| Formula | Symmetry | Theory | Result | experiment |
|---|---|---|---|---|
| C$_3$HClS$_3$ | No. 14 | r2SCAN+rVV10 | volume 18 Å³/atom | volume 18.71 Å³/atom (295 K, diffraction) |
| Na3Np2NbN6 | P-1 | r2SCAN meta-GGA | mean Bader basin volume (Na) 8.6 Å³; mean Bader basin volume (Np) 16.1 Å³; mean Bader basin volume (Nb) 10.8 Å³; mean Bader basin volume (N) 16.1 Å³ | - |
| Pd$_6$Ca$_2$SiP | No. 59 | r2SCAN meta-GGA | mean Bader charge (Ca) 1.46 e; mean Bader charge (Pd) -0.55 e; mean Bader charge (Si) 0.60 e; mean Bader charge (P) -0.21 e | - |
| Mn$_2$SnV$_3$P$_6$O$_{24}$ | No. 1 | r2SCAN+U | electrons per atom (filled shells, V 3d) 3.0; band centre from the valence band top (filled shells, V 3d) -3.11 eV; electrons per atom (filled shells, P 3p) 1.0; band centre from the valence band top (filled shells, P 3p) -6.95 eV; electrons per atom (filled shells, O 2p) 5.1; band centre from the valence band top (filled shells, O 2p) -4.74 eV | - |
| V$_2$TiNa$_2$O$_6$ | No. 12 | r2SCAN+U | quadrupole coupling size (Ti) 12.9 MHz; highest NQR line (Ti) 2.72 MHz; field gradient Vzz (V) -6.13 ×10²¹ V/m²; field gradient's asymmetry (V) 0.86; quadrupole coupling size (V) 7.71 MHz; highest NQR line (V) 1.52 MHz | - |
| Ce4Co2Sn5 | C2/m | r2SCAN meta-GGA | states at the Fermi level 0.55 per eV per atom | - |
| C$_{18}$N$_2$S$_2$Br$_2$F$_{10}$ | No. 14 | r2SCAN+rVV10 | calculated band gap 2.2 eV | - |
| Ni$_9$La$_2$Sb | No. 65 | r2SCAN meta-GGA | quadrupole coupling size (Sb) 68.0 MHz; highest NQR line (Sb) 18.3 MHz | - |
| AgPt$_2$PdSc$_4$ | No. 166 | r2SCAN meta-GGA | interband ε2 (3 eV) 4.6; interband ε2 (5 eV) 12 | - |
| ErCuW2O8 | P-1 | r2SCAN meta-GGA | mean Bader basin volume (Er) 12.9 Å³; mean Bader basin volume (Cu) 13.5 Å³; mean Bader basin volume (W) 9.1 Å³; mean Bader basin volume (O) 13.4 Å³ | - |
| Ac2PtZn3 | Pmm2 | r2SCAN meta-GGA | formation energy -0.6 eV/atom | - |
| Fe3Ge2 | P-6m2 | r2SCAN meta-GGA | reflectance (450 nm) 48 %; reflectance (550 nm) 54 %; reflectance (633 nm) 57 %; reflectance (650 nm) 56 % | - |
| Rh$_3$Mg$_2$ | No. 12 | r2SCAN meta-GGA | plasma frequency 3.00 eV; rms Fermi velocity 3.29 ×10⁵ m/s; resistivity times mean free path 19.7 ×10⁻¹⁶ Ω m²; lowest plasma frequency 1.34 eV; highest plasma frequency 4.36 eV; resistivity times mean free path along best axis 10.7 ×10⁻¹⁶ Ω m² | - |
| MgSr$_2$SbAs | No. 36 | r2SCAN+rVV10 | elastic constant (C44) 18.5 GPa; elastic constant (C55) 34.8 GPa; elastic constant (C66) 32.4 GPa | - |
| Zn$_2$AgCu$_2$ | No. 127 | r2SCAN meta-GGA | states at the Fermi level 0.24 per eV per atom | - |
| Ti3TaSn2 | Cmmm | r2SCAN meta-GGA | unscreened plasma energy of free electrons 2.91 eV; least unscreened plasma energy over polarisations 2.70 eV; lowest plasmon 17.27 eV; plasmonic quality −ε1/ε2 at 633 nm 0.02; sunlight absorbed by an opaque piece 44 %; daylight through a 10 nm film 23 % | - |